tetragonal ordered AlAs0.5Sb0.5 (P-4m2), at 1 GPa by GGA-PBEsol -> calculated E_gap 0.62 eV
CuAu-ordered In0.5Ga0.5P, -1% biaxial strain in the (001) plane by AM05 -> calculated E_gap 1.01 eV [lab value: unstrained In0.5Ga0.5P (alloy, F-43m): band gap = 1.85 eV (direct)]
hexagonal NaAuTe (P6_3/mmc) by GGA-PBEsol -> calculated E_gap 0.00 eV
wurtzite BP (P63mc), +2% uniaxial strain along [0001] by HSE06@PBE -> calculated E_gap 1.67 eV [lab value: unstrained BP (F-43m): band gap = 2.1 eV]
trigonal InAl2N3 (P3m1) by HSE -> calculated E_gap 2.34 eV
tetragonal TiMo2Al (P4/mmm) by GGA-PBE -> calculated E_gap 0.00 eV
orthorhombic Sc2AlN3 (Immm) by GGA-PBE -> calculated E_gap 0.49 eV
zinc aluminate spinel by GGA-PBEsol -> calculated E_gap 3.97 eV
wurtzite AlN (P63mc) by GW (G0W0@PBE) -> calculated E_gap 5.65 eV [lab value: band gap = 6.02 eV]
tetragonal rutile tin dioxide, +1% uniaxial strain along [001], other dimensions held by HSE06@PBE -> calculated E_gap 2.58 eV [lab value: SnO2 (P42/mnm): band gap = 3.6 eV (n-type)]
antifluorite Rb2S (Fm-3m) by HSE -> calculated E_gap 3.02 eV
ZrPtGe (F-43m) by HSE -> calculated E_gap 1.74 eV
tetragonal AlB3N4 (P-4m2) by r²SCAN -> calculated E_gap 3.84 eV
K4ZnAs2 (R-3m), at 1 GPa by HSE06@PBE -> calculated E_gap 1.47 eV
AlBNP (P3m1), +1.6% biaxial strain in the (0001) plane by GW (G0W0@PBE) -> calculated E_gap 2.31 eV
NaTlO2 (R-3m) by LDA -> calculated E_gap 0.75 eV
cubic cesium potassium antimonide, at 6 GPa by LDA -> calculated E_gap 1.22 eV [lab value: CsK2Sb (cubic, Fm-3m): band gap = 1.0 eV (p-type photocathode)]
KYTe2 (R-3m) by GGA-PBEsol -> calculated E_gap 1.13 eV
cubic potassium tantalate (Pm-3m), +1.2% biaxial strain in the (001) plane by PBE0@PBE -> calculated E_gap 4.52 eV [lab value: unstrained KTaO3 (perovskite, Pm-3m): band gap = 3.5 eV]
SrS (Fm-3m), on the lattice of BaS by r²SCANh -> calculated E_gap 3.73 eV [lab value: unstrained SrS (Fm-3m): band gap = 4.1 eV]
rock-salt lithium chloride (Fm-3m), at 6 GPa by GW (G0W0@PBE) -> calculated E_gap 9.56 eV [lab value: LiCl (Fm-3m) at ambient pressure: band gap = 9.4 eV]
silver subfluoride (Ag2F) (P-3m1), +2% uniaxial strain along [1-100] by RPBE -> calculated E_gap 0.00 eV [lab value: unstrained Ag2F (P-3m1): band gap = 0 eV (a metal, no gap)]
tetragonal AlB2P2As (I-4m2) by HSE06@PBE -> calculated E_gap 1.27 eV
rock-salt zirconium carbide (Fm-3m), +2.25% shear strain between [110] and [001] by revPBE -> calculated E_gap 0.00 eV